{"compound": "boron nitride (BN)", "space_group": "Fmm2, No. 42", "observed": "BN (hexagonal, P63/mmc): band gap 6.4 eV (approximate)", "method": "DFT-LDA", "computed Eg [eV]": 3.27}
{"compound": "ordered Sc0.5In0.5N", "space_group": "R-3m, No. 166", "system": "(10-10) in-plane biaxial strain of +3%", "method": "HSE06 hybrid DFT", "computed Eg [eV]": 2.78}
{"compound": "ScZnAlC2", "space_group": "P-4m2", "system": "at 4 GPa", "method": "HSE06 hybrid DFT", "computed Eg [eV]": 1.42}
{"compound": "SnS2", "space_group": "Fd-3m", "observed": "SnS2 (CdI2 type, berndtite, P-3m1): band gap 2.2 eV", "method": "WC", "computed Eg [eV]": 1.06}
{"compound": "NbAlB4", "space_group": "Pmmm", "system": "+1.2% biaxial strain in the (100) plane", "method": "PBE+SOC", "computed Eg [eV]": 0.00}
{"compound": "TaNbO5", "space_group": "Pm", "method": "HSE06@PBE", "computed Eg [eV]": 3.70}
{"compound": "KBiHf2O6", "space_group": "Amm2", "system": "started as Cm", "method": "HSE06@PBE", "computed Eg [eV]": 5.10}
{"compound": "InAlO3", "space_group": "R3, No. 146", "system": "(0001) in-plane biaxial strain of +2.25%", "method": "DFT-LDA", "computed Eg [eV]": 2.07}
{"compound": "Sc3AlN4", "space_group": "I4/mmm", "system": "+1% biaxial strain in the (001) plane", "method": "PBE0", "computed Eg [eV]": 2.07}
{"compound": "Sr2CaSn3O9", "space_group": "P4/mmm, No. 123", "system": "pressure: 4.5 GPa", "method": "HSE06 hybrid DFT", "computed Eg [eV]": 3.57}
{"compound": "scandium tantalate (ScTaO4)", "space_group": "P-4m2, No. 115", "method": "GW (G₀W₀@PBE)", "computed Eg [eV]": 3.99}
{"compound": "ordered ZnSe0.5Te0.5", "space_group": "P3m1, No. 156", "observed": "ZnSe0.5Te0.5 (alloy, F-43m): band gap 2.12 eV", "method": "HSE06 hybrid DFT", "computed Eg [eV]": 1.09}
{"compound": "magnesium oxide (MgO)", "observed": "band gap 7.8 eV (rock-salt, approximate)", "method": "GW (G₀W₀@PBE)", "computed Eg [eV]": 7.22}
{"compound": "B1 strontium telluride", "system": "+1.6% biaxial strain parallel to (001), zero out-of-plane strain", "observed": "unstrained SrTe (Fm-3m): smallest direct gap 3.6 eV (optical spectroscopy)", "method": "HSE06@PBE", "computed Eg [eV]": 2.47}
{"compound": "InGaPAs", "space_group": "P-4m2", "system": "+1.5% biaxial strain in the (001) plane, other dimensions held", "method": "PBE0@PBE", "computed Eg [eV]": 1.64}
{"compound": "ordered Si0.5Ge0.5", "space_group": "Pm, No. 6", "system": "-3% [001] uniaxial strain", "observed": "Si0.5Ge0.5 (alloy, amorphous): optical gap 1.43 eV (film, hydrogenated a-Si,Ge:H, about 50 at.% Ge, magnetron sputtered, Tauc plot)", "method": "DFT (PBEsol)", "remark": "doubtful: the gap is so narrow that the bands may be crossed or inverted", "computed Eg [eV]": 0.07}
{"compound": "aluminum nitride (AlN)", "system": "(10-10) in-plane biaxial strain of +0.5%", "observed": "unstrained AlN (2H, P63mc): band gap 6.2 eV (direct)", "method": "B3LYP", "computed Eg [eV]": 5.96}
{"compound": "hexagonal zinc sulfide", "system": "(0001) in-plane biaxial strain of -2.4%", "observed": "unstrained ZnS (2H, P63mc): band gap 3.91 eV (2 K, gap at Gamma)", "method": "DFT (PBEsol)", "computed Eg [eV]": 2.14}
{"compound": "CdTiN2", "space_group": "R-3m", "system": "+1.6% biaxial strain in the (0001) plane", "method": "HSEsol", "computed Eg [eV]": 1.84}
{"compound": "W4Se5S3", "space_group": "Cm", "system": "-3.6% biaxial strain in the (100) plane, other dimensions held", "method": "PBE+D3(BJ)", "computed Eg [eV]": 0.85}
{"compound": "ordered Mg0.5Zn0.5Se", "space_group": "P3m1, No. 156", "method": "PBE0@PBE", "computed Eg [eV]": 3.22}
{"compound": "ZrSSe", "space_group": "Cm, No. 8", "observed": "ZrSSe (alloy, P-3m1): band gap 1.32 eV (optical absorption)", "method": "HSE06 hybrid DFT", "computed Eg [eV]": 1.25}
{"compound": "ScRh6C2S2", "space_group": "Pm, No. 6", "system": "(100) in-plane biaxial strain of +2%", "method": "DFT (PBE)", "computed Eg [eV]": 0.00}
{"compound": "NiAg2Al5", "space_group": "Pmm2, No. 25", "system": "(001) in-plane biaxial strain of +1.2%", "method": "DFT (PBE)", "computed Eg [eV]": 0.00}
{"compound": "InAlPSb", "space_group": "P3m1, No. 156", "system": "same cell size and shape as GaAlPSb", "method": "DFT (PBEsol)", "computed Eg [eV]": 0.35}
{"compound": "InB3N4", "space_group": "Imm2", "system": "at 3 GPa", "method": "PBE0@PBE", "computed Eg [eV]": 2.82}
{"compound": "NaLaScNbO6", "space_group": "C2/m, No. 12", "system": "+2% [100] uniaxial strain", "method": "r2SCAN meta-GGA", "computed Eg [eV]": 3.52}
{"compound": "GeSi3C4", "space_group": "Cm", "system": "+3% shear strain between [001] and [010]", "method": "AM05", "computed Eg [eV]": 2.03}
{"compound": "InGaAsSb", "space_group": "R3m, No. 160", "system": "(0001) in-plane biaxial strain of +2%", "method": "DFT (PBE)", "computed Eg [eV]": 0.00}
{"compound": "Sr3SiSe", "space_group": "P3m1, No. 156", "system": "pressure: 1 GPa", "method": "r2SCANh", "computed Eg [eV]": 1.29}
{"compound": "SrPbTiSnO6", "space_group": "P4mm, No. 99", "system": "same cell size and shape as BaSrTiSnO6", "method": "HSE06 hybrid DFT", "computed Eg [eV]": 3.22}
{"compound": "ordered In0.5Ga0.5Te", "space_group": "P-6m2, No. 187", "method": "PBE0@PBE", "computed Eg [eV]": 1.38}